Task: estimate the HSE06 result for Mg$_{3}$CuO$_{4}$ [Pm$\bar{3}$m].
Answer: volume 9 Å³/atom

Task: estimate the vdW-DF-C09 result for alpha-Ta$_{2}$C [P$\bar{3}$m1] ((11$\bar{2}$0) biaxial strain, ε = +1.6%).
Answer: volume 14 Å³/atom
Experimentally, unstrained Ta2C (P-3m1) has a volume of 13.77 Å³/atom (293 K, diffraction).

Task: estimate the PET-OMat-S (machine-learned potential) result for Hf$_{4}$Te$_{3}$Se [C2].
Answer: volume 23 Å³/atom

Q: What does PBEsol give for In$_{2}$Ga$_{3}$Sb$_{3}$As$_{2}$ [R3m]?
A: The volume is 28 Å³/atom.

Task: estimate the r2SCAN result for CaRhSi3 [I4mm].
Answer: volume 17 Å³/atom

Task: estimate the HSE06 result for MoZnAl$_{2}$ [I$\bar{4}$m2].
Answer: volume 15 Å³/atom

Task: estimate the PET-MAD-S 1.6 (machine-learned potential) result for AuPd2In [P4/mmm].
Answer: volume 17 Å³/atom

Task: estimate the r2SCAN+SOC result for A15 Nb$_{3}$In.
Answer: volume 19 Å³/atom
As measured, it has a volume of 18.64 Å³/atom (diffraction).

Task: estimate the PBEsol result for Mo$_{2}$Ru [P$\bar{3}$m1].
Answer: volume 15 Å³/atom

Q: What does SG4 give for PtSe [P4$_{2}$/mmc]?
A: The volume is 21 Å³/atom.

Task: estimate the PBEsol result for ZnSiN$_{2}$ [R$\bar{3}$m] (at 4 gigapascals).
Answer: volume 8 Å³/atom

Q: What does r2SCAN+D3(BJ)-ATM give for In$_{3}$GaAs$_{4}$ [Pmm2]?
A: The volume is 27 Å³/atom.

Q: What does r2SCAN give for BiNbO$_{4}$ [Cm]?
A: The volume is 15 Å³/atom.
Experimentally, BiNbO4 (P-1) has a volume of 13.55 Å³/atom (diffraction).

Task: estimate the PBEsol result for Cu2CdSnSSe3 [Cm] (+2% uniaxial strain along [010]).
Answer: volume 23 Å³/atom

Task: estimate the vdW-DF3-opt1 result for PtB [P6$_{3}$/mmc].
Answer: volume 11 Å³/atom
Measurements on PtB (P63/mmc) find a volume of 9.91 Å³/atom (diffraction).

Task: estimate the PBEsol result for Ta$_{2}$Si [I4/mcm] ((110) biaxial strain, ε = -2.4%).
Answer: volume 15 Å³/atom

Task: estimate the r2SCAN result for LaPtSn2Si [I4mm].
Answer: volume 23 Å³/atom

Task: estimate the LDA result for In$_{2}$PbCl$_{2}$Br$_{2}$ [C2/m] (remark: doubtful: it relaxed to a cell whose proportions differ from the given one's by over 8%).
Answer: volume 30 Å³/atom

Q: What does r2SCAN give for Ga2Al3N5 [R3m] (-2.4% biaxial strain in the (0001) plane)?
A: The volume is 10 Å³/atom.

Q: What does HSE06 give for In2Ge2ScGaTe6 [C2]?
A: The volume is 29 Å³/atom.

Task: estimate the r2SCAN+D4 result for Cs$_{3}$Br$_{2}$Cl [Cmcm].
Answer: volume 46 Å³/atom

Task: estimate the optB88-vdW result for In$_{2}$Ga$_{4}$AsP$_{3}$BiSb [C2].
Answer: volume 27 Å³/atom

Task: estimate the PET-OMat-S (machine-learned potential) result for GaAl3P3Sb [Cm] (at 4 GPa).
Answer: volume 22 Å³/atom

Q: What does LDA give for Mg$_{2}$SiO$_{4}$ [Fd$\bar{3}$m]?
A: The volume is 9 Å³/atom.
In experiments on Mg2SiO4 (Fd-3m), the volume is 9.36 Å³/atom (diffraction).

Task: estimate the HSE06 result for Ni2GeSb [P-6m2].
Answer: volume 15 Å³/atom

Q: What does SevenNet-l3i5 (machine-learned potential) give for LaIrPt [Imma]?
A: The volume is 20 Å³/atom.

Q: What does LDA give for Be$_{3}$ZnSe$_{4}$ [P$\bar{4}$3m]?
A: The volume is 18 Å³/atom.

Q: What does CHGNet 0.3.0 (machine-learned potential) give for TaW5 [Cmmm] (at 3 GPa)?
A: The volume is 16 Å³/atom.

Task: estimate the PBEsol result for Pd2Cd3 [P-3m1].
Answer: volume 19 Å³/atom

Q: What does LDA give for alpha-MgSO$_{4}$?
A: The volume is 11 Å³/atom.
Measurements on it find a volume of 10.96 Å³/atom (4 K, diffraction).

Task: estimate the HSE06 result for BaMgAl [I4/mmm].
Answer: volume 32 Å³/atom

Task: estimate the MACE-MPA-0 (machine-learned potential) result for Nb$_{5}$Pb [Cmmm].
Answer: volume 19 Å³/atom